anatase-type ZrO2 (space group I41/amd, #141) / r2SCAN / calculated lowest direct bandgap: 4.691 eV; vs observed: ZrO2 (monoclinic, P21/c): smallest direct gap = 5.3 eV (electron energy loss spectroscopy)
Ge5SiN8 (space group Pm), -2% uniaxial strain along [001] / HSE06@PBE / calculated lowest direct bandgap: 3.826 eV